Computed values

Compound & Space group & Case & expt. & Method & Remark & Result \\
\hline
tetragonal Pd8Ag & I4/mmm & - & - & BEEF-vdW & - & density of states within about 0.4 eV of the Fermi level 1.744 states/eV per atom \\
monoclinic TiNb3S8 & C2/m & - & - & rVV10 & - & density of states within about 0.4 eV of the Fermi level 0.547 states/eV per atom; shear modulus (Hill average) 30.56 GPa; Young's modulus (Hill average) 75.22 GPa; Poisson's ratio (Hill average) 0.231 \\
orthorhombic Nb11Os & Immm & at 12 GPa & - & DFT-LDA & - & density of states within about 0.4 eV of the Fermi level 1.030 states/eV per atom \\
Nb3CuAu2Zn6 & Cmmm & -1.2% uniaxial strain along [010] & - & HISS+SOC & - & density of states within about 0.4 eV of the Fermi level 0.301 states/eV per atom; energy relative to the unstrained cell 0.735 meV/atom; uniaxial stress, positive in tension -1.086 GPa \\
Sc2Pb & P63/mmc & - & - & LDA (VWN) & - & density of states within about 0.4 eV of the Fermi level 1.352 states/eV per atom \\
orthorhombic NaLi2Se9 & Imm2 & - & - & DFT (PBEsol) & - & density of states within about 0.4 eV of the Fermi level 0.263 states/eV per atom \\
orthorhombic Sr2Ni2InSn5 & Amm2 & - & - & HSEsol & - & density of states within about 0.4 eV of the Fermi level 0.288 states/eV per atom \\
pyrochlore Lu2V2O7 & - & at 12 GPa & Lu2V2O7 (Fd-3m) at ambient pressure: ordered moment = 0.97 μB (powder, for V, 5 K, SQUID saturation moment per V) & AM05 & - & density of states within about 0.4 eV of the Fermi level 0.472 states/eV per atom; spin polarisation near the Fermi level 97.14 %; largest spin moment on one atom 0.953 μB \\
ScW5 & P2/m & - & - & GAM & - & density of states within about 0.4 eV of the Fermi level 0.744 states/eV per atom \\
monoclinic In6AsPS4 & C2/m & - & - & SOGGA11 & - & density of states within about 0.4 eV of the Fermi level 0.283 states/eV per atom \\
Ta4NbMo2 & Cmmm & - & - & hybrid DFT (HSE06) & - & density of states within about 0.4 eV of the Fermi level 0.658 states/eV per atom; shear modulus (Hill average) 48.84 GPa; Young's modulus (Hill average) 136.3 GPa; energy of mixing from Ta4Nb3 and Ta4Mo3 in the P6/mmm structure -9.083 meV/atom; Poisson's ratio (Hill average) 0.395; longitudinal speed of sound in a polycrystal 4.565 km/s \\
Sc4Au6CuAg & I4mm & - & - & HSEsol & - & density of states within about 0.4 eV of the Fermi level 0.269 states/eV per atom \\
orthorhombic Si3CSn2 & Imm2 & - & - & DFT (r2SCAN) & - & density of states within about 0.4 eV of the Fermi level 0.188 states/eV per atom; highest zone-centre vibration of the computed cell 499.9 cm⁻¹ \\
hexagonal TiNiGe & P-62m & - & - & DFT (r2SCAN) & - & density of states within about 0.4 eV of the Fermi level 0.638 states/eV per atom; highest zone-centre vibration of the computed cell 312.6 cm⁻¹ \\
tetragonal Ba4CaSc3Sb4 & I-42m & - & - & vdW-DF3-opt1 & doubtful: the average over energy may be far from the value at the Fermi level itself, and can even change the other way & density of states within about 0.4 eV of the Fermi level 1.343 states/eV per atom \\
orthorhombic YMnFeAl2C & Pmmm & - & - & DFT (r2SCAN) & doubtful: the cell isn't fully relaxed & density of states within about 0.4 eV of the Fermi level 0.550 states/eV per atom; spin polarisation near the Fermi level 2.96 %; largest spin moment on one atom 2.083 μB; energy of mixing from YMn2Al2C and YFe2Al2C in the P4/mmm structure 11.31 meV/atom \\
orthorhombic Fe3PdB2 & Fmm2 & - & - & hybrid DFT (HSE06) & - & density of states within about 0.4 eV of the Fermi level 0.304 states/eV per atom; spin polarisation near the Fermi level -19.32 %; largest spin moment on one atom 3.184 μB \\
orthorhombic TiRh2Si & Fmmm & - & - & WC & - & density of states within about 0.4 eV of the Fermi level 0.556 states/eV per atom \\
tetragonal FeCoPd2P2 & P-4m2 & - & - & LDA (VWN) & - & density of states within about 0.4 eV of the Fermi level 0.579 states/eV per atom \\
monoclinic La3Y2LuSb3Bi3 & Cm & - & - & mBEEF & - & density of states within about 0.4 eV of the Fermi level 0.138 states/eV per atom \\
trigonal Ti5VC6 & P-3m1 & - & - & DFT-LDA & - & density of states within about 0.4 eV of the Fermi level 0.246 states/eV per atom \\
Pd3Ge & I4/mcm & - & - & HISS & - & density of states within about 0.4 eV of the Fermi level 0.174 states/eV per atom \\
hexagonal TiNb2AlC2 & P6_3/mmc & - & - & LAK & - & density of states within about 0.4 eV of the Fermi level 0.291 states/eV per atom \\
hexagonal NbSe & P-6m2 & - & - & DFT (PBEsol) & - & density of states within about 0.4 eV of the Fermi level 0.669 states/eV per atom; highest zone-centre vibration of the computed cell 273.8 cm⁻¹ \\